| Compound | Symmetry | Theory | Remark | Result | measured |
|---|---|---|---|---|---|
| MgVN2 | P2/c | r²SCAN | - | maximum local moment m_max 0.71 Bohr magnetons; magnetization 0.00 T; energy of the lowest non-ferromagnetic order relative to the ferromagnetic state -24 meV per magnetic atom | - |
| tetragonal spinel Cu2GeO4 | - | r2SCAN+U | - | maximum local moment m_max 0.71 Bohr magnetons; magnetization 0.00 T; energy of the lowest non-ferromagnetic order relative to the ferromagnetic state -13.3 meV per magnetic atom | ordered moment 0.89 μB (for Cu, roughly, at 2 K, by neutron diffraction, on a powder) |
| NbCrAs2 | P-3m1 | r²SCAN | - | maximum local moment m_max 3.05 Bohr magnetons; magnetization 0.57 T; abs(P(E_F)) 22 %; energy of the lowest non-ferromagnetic order relative to the ferromagnetic state 16 meV per magnetic atom | - |
| LiMn2F9 | P321 | HSE | - | maximum local moment m_max 2.43 Bohr magnetons; magnetization 0.00 T; energy of the lowest non-ferromagnetic order relative to the ferromagnetic state -7 meV per magnetic atom | - |
| SrFe5P3 | Cmcm | r²SCAN | - | maximum local moment m_max 2.64 Bohr magnetons; magnetization 0.00 T; abs(P(E_F)) 0.00 %; energy of the lowest non-ferromagnetic order relative to the ferromagnetic state -10 meV per magnetic atom | - |
| VNi6Al | Fm-3m | r²SCAN | the magnetic order is undecided | maximum local moment m_max 0.33 Bohr magnetons; magnetization 0.02 T; abs(P(E_F)) 56 %; energy of the lowest non-ferromagnetic order relative to the ferromagnetic state 2 meV per magnetic atom | - |
| CuFeSc2O6 | Pmmn | r2SCAN+U | - | maximum local moment m_max 3.91 Bohr magnetons; magnetization 0.00 T; energy of the lowest non-ferromagnetic order relative to the ferromagnetic state -119.1 meV per magnetic atom | - |
| Mn4BiAs2 | R-3m | r²SCAN | - | maximum local moment m_max 4.17 Bohr magnetons; magnetization 0.00 T; abs(P(E_F)) 0.00 %; energy of the lowest non-ferromagnetic order relative to the ferromagnetic state -237.3 meV per magnetic atom | - |
| Mn2CuGa | I4/mmm | r²SCAN | - | maximum local moment m_max 3.72 Bohr magnetons; magnetization 0.00 T; abs(P(E_F)) 0.00 %; energy of the lowest non-ferromagnetic order relative to the ferromagnetic state -7 meV per magnetic atom | - |
| Li3Fe4As3P | P4mm | r²SCAN | - | maximum local moment m_max 2.68 Bohr magnetons; magnetization 0.00 T; abs(P(E_F)) 0.00 %; energy of the lowest non-ferromagnetic order relative to the ferromagnetic state -176 meV per magnetic atom | - |
| TmFePt6 | P4/mmm | r²SCAN | 4f moments left out | maximum local moment m_max 3.65 Bohr magnetons; magnetization 0.48 T; abs(P(E_F)) 4 %; energy of the lowest non-ferromagnetic order relative to the ferromagnetic state 22 meV per magnetic atom | - |
| GaGeBi2 | P3 | r2SCAN+rVV10 | the magnetic order is undecided | maximum local moment m_max 0.15 Bohr magnetons; magnetization 0.00 T; abs(P(E_F)) 6 % | - |
| HfFe3Ag2As4 | Pm | r2SCAN+rVV10 | - | maximum local moment m_max 2.89 Bohr magnetons; magnetization 0.00 T; abs(P(E_F)) 1 %; energy of the lowest non-ferromagnetic order relative to the ferromagnetic state -49 meV per magnetic atom | - |
| ThNi5 | P6/mmm | r²SCAN | - | maximum local moment m_max 0.40 Bohr magnetons; magnetization 0.19 T; abs(P(E_F)) 49 %; energy of the lowest non-ferromagnetic order relative to the ferromagnetic state 16 meV per magnetic atom | - |
| Sr3MnAsF5 | P6_3mc | r2SCAN+U | - | maximum local moment m_max 4.00 Bohr magnetons; magnetization 0.00 T; energy of the lowest non-ferromagnetic order relative to the ferromagnetic state -80 meV per magnetic atom | - |
| Y6Co13Cu5 | R-3m | r²SCAN | the magnetic order is undecided | maximum local moment m_max 1.64 Bohr magnetons; magnetization 0.51 T; abs(P(E_F)) 22 %; energy of the lowest non-ferromagnetic order relative to the ferromagnetic state 3 meV per magnetic atom | - |
| Mn2FeS3 | I-4m2 | r²SCAN | - | maximum local moment m_max 4.10 Bohr magnetons; magnetization 0.00 T; energy of the lowest non-ferromagnetic order relative to the ferromagnetic state -220 meV per magnetic atom | - |
| tetragonal spinel CuRh2O4 | - | r2SCAN+U | - | maximum local moment m_max 0.43 Bohr magnetons; magnetization 0.15 T; abs(P(E_F)) 93 %; energy of the lowest non-ferromagnetic order relative to the ferromagnetic state 6 meV per magnetic atom | ordered moment 0.56 μB (for Cu, reduced by quantum fluctuations, at 4 K, by neutron diffraction, on a powder) |
| Zn2TiTe4 | Pnnm | r2SCAN+rVV10 | the magnetic order is undecided | maximum local moment m_max 0.10 Bohr magnetons; magnetization 0.00 T; abs(P(E_F)) 43 %; energy of the lowest non-ferromagnetic order relative to the ferromagnetic state 1 meV per magnetic atom | - |
| Ti3NbMn6Al2 | P3m1 | r²SCAN | - | maximum local moment m_max 2.82 Bohr magnetons; magnetization 0.02 T; abs(P(E_F)) 1 % | - |
| CrSn3P4 | R-3m | r2SCAN+rVV10 | the magnetic order is undecided | maximum local moment m_max 3.24 Bohr magnetons; magnetization 0.27 T; abs(P(E_F)) 9 %; energy of the lowest non-ferromagnetic order relative to the ferromagnetic state 3 meV per magnetic atom | - |
| ZrVTe4 | P2/m | r2SCAN+rVV10 | - | maximum local moment m_max 2.39 Bohr magnetons; magnetization 0.00 T; abs(P(E_F)) 0.00 %; energy of the lowest non-ferromagnetic order relative to the ferromagnetic state -23 meV per magnetic atom | - |
| Ni2TeS2 | Pmma | r2SCAN+rVV10 | - | maximum local moment m_max 0.70 Bohr magnetons; magnetization 0.02 T; abs(P(E_F)) 36 % | - |
| rutile-type cobalt difluoride | - | r2SCAN+U | - | maximum local moment m_max 2.64 Bohr magnetons; magnetization 0.00 T; energy of the lowest non-ferromagnetic order relative to the ferromagnetic state -12 meV per magnetic atom | ordered moment 2.57 μB (rutile, powder, for Co, neutron diffraction) |